Computed values

chalcopyrite CdSiAs<sub>2</sub> by HSE06 => calculated band gap 1.44 eV [experimental value: band gap = 1.6 eV (chalcopyrite, 298 K)]
CoAuAg<sub>4</sub>Sn<sub>6</sub> (P-3m1) by SG4 => density of states within about 0.4 eV of the Fermi level 0.470 states/eV per atom
Ta<sub>2</sub>Ge (I4/mcm) by LDA (remark: doubtful: it includes the strain energy of another functional's geometry) => formation energy -0.30 eV per atom
CmPd<sub>3</sub> (Pm-3m) by rVV10 => net magnetic moment 0.00 μB per atom
CdZn5S6 (R3) by HSE06 => volume 20.8 Å³ per atom
La<sub>2</sub>Ni<sub>3</sub>MnGa<sub>4</sub> (P-4m2) by PET-OMat-S (machine-learned potential) (remark: without LO-TO splitting) => highest zone-center phonon frequency 232 cm⁻¹
Mg<sub>4</sub>CoSTe<sub>4</sub> (I-4) by PBEsol => net magnetic moment 0.30 μB per atom
C<sub>16</sub>H<sub>10</sub>ZnN<sub>4</sub>S<sub>4</sub> (C2), biaxial ε<sub>∥</sub> = +1%, (010) plane by r²SCAN+D3(BJ)-ATM => volume 12.2 Å³ per atom
ZrCoSi (Pnma), biaxial ε<sub>∥</sub> = +3%, (100) plane by HISS => density of states within about 0.4 eV of the Fermi level 0.430 states/eV per atom, energy relative to the unstrained cell 30.06 meV/atom, mean in-plane stress, positive in tension 10.65 GPa
NbMoN<sub>2</sub> (P-6m2) by PBEsol => volume 10.3 Å³ per atom
Nb<sub>4</sub>Fe<sub>5</sub>Ge (P4/mmm) by MACE-MPA-0 (machine-learned potential) => lowest optical phonon at the zone centre (negative if imaginary) 62.71 cm⁻¹
Ag2Zn5Al (Pbam) by r²SCAN => density of states within about 0.4 eV of the Fermi level 0.264 states/eV per atom, energy relative to the I4/mmm structure -2.29 meV/atom
Sc5PAs4 (Immm) by PET-MAD-S 1.6 (machine-learned potential) => bulk modulus 92 GPa
BeFe<sub>2</sub>O<sub>4</sub> (Pnma) by PBE+U => lattice constant a 9.998 Å, lattice constant b 5.835 Å, lattice constant c 4.652 Å
Ni<sub>2</sub>SbAsO<sub>8</sub> (Imm2) by r²SCAN => density 6.213 g/cm³, mean distance to the nearest neighbour 1.864 Å, lattice constant a 6.317 Å, lattice constant b 6.384 Å, lattice constant c 5.860 Å, mean distance from the As site to its 6 nearest neighbours 1.851 Å
ordered Cu<sub>2</sub>CdSn<sub>0.5</sub>Si<sub>0.5</sub>SSe<sub>3</sub> (Cm), [001] axis strained uniaxially by +2% by r²SCAN => energy relative to the unstrained cell 1.835 meV/atom, uniaxial stress, positive in tension 1.327 GPa
Ni<sub>3</sub>CdAl<sub>2</sub> (P4/mmm) by PBEsol => density of states within about 0.2 eV of the Fermi level 0.474 states/eV per atom
BaY<sub>2</sub>Se<sub>3</sub> (P-3m1), P3m1-type order, 17% pairs of dissimilar atoms by TM => density of states within about 0.4 eV of the Fermi level 0.408 states/eV per atom
Fr<sub>4</sub>ZnP<sub>2</sub> (R-3m) by r²SCAN+SOC => formation energy -0.46 eV per atom
TaMo<sub>3</sub> (Immm), [001] axis strained uniaxially by -1% by PET-OMAD-S (machine-learned potential) => volume 15.8 Å³ per atom
SrMoS<sub>3</sub> (Pm-3m), pressure: 1.5 GPa by HSE03 => calculated band gap 0.00 eV
Na<sub>2</sub>YBiO<sub>4</sub> (P2/m) by PBEsol => formation energy -2.14 eV per atom
FeSi-type RuSi (P213), +2.4% uniaxial strain along [110] by HSE06 => calculated smallest direct gap 0.825 eV, energy relative to the unstrained cell 7.560 meV/atom, uniaxial stress, positive in tension 7.759 GPa [experimental value: unstrained RuSi (P213): band gap = 0.26 eV (electrical transport)]
OsGaO<sub>4</sub> (P2<sub>1</sub>/c), biaxial ε<sub>∥</sub> = +1%, (100) plane by vdW-DF-cx => density of states within about 0.4 eV of the Fermi level 0.556 states/eV per atom
Pb<sub>2</sub>BeSSe<sub>2</sub> (I4mm) by HSE06 (remark: doubtful: it includes the strain energy of another functional's geometry) => formation energy -0.42 eV per atom
RbCeS<sub>2</sub> (R-3m), shear strain of +6.75% between the [11-20] and [0001] directions by HSE06 => net magnetic moment 0.25 μB per atom
CoNi<sub>3</sub>Ge<sub>2</sub> (P4mm), biaxial ε<sub>∥</sub> = +1.6%, (001) plane by WC => density of states within about 0.2 eV of the Fermi level 0.720 states/eV per atom
SrVF<sub>6</sub> (R-3m), AFM stacking of FM (10-11) layers by PBEsol => largest spin moment on one atom 0.934 μB, energy relative to the ferromagnetic start -1.09 meV per V atom
W2VSnS8 (Imm2), -2.25% biaxial strain in the (010) plane by rVV10 => density of states within about 0.4 eV of the Fermi level 0.267 states/eV per atom, spin polarisation near the Fermi level 26.48 %, largest spin moment on one atom 1.067 μB, energy relative to the unstrained cell 13.28 meV/atom, mean in-plane stress, positive in tension -4.890 GPa
Ti<sub>3</sub>NbSi<sub>2</sub> (Cmmm) by LDA (remark: doubtful: it includes the strain energy of another functional's geometry) => formation energy -0.72 eV per atom
ordered In<sub>0.1</sub>Ga<sub>0.1</sub>Al<sub>0.8</sub>As<sub>0.4</sub>P<sub>0.6</sub> (Pm) by r²SCAN => hole mass (harmonic mean over directions) 0.310 m_e
EuCuSF (P4/nmm), [001] axis strained uniaxially by +1% by r²SCAN => largest spin moment on one atom 6.564 μB, energy relative to the unstrained cell 0.292 meV/atom, uniaxial stress, positive in tension 0.735 GPa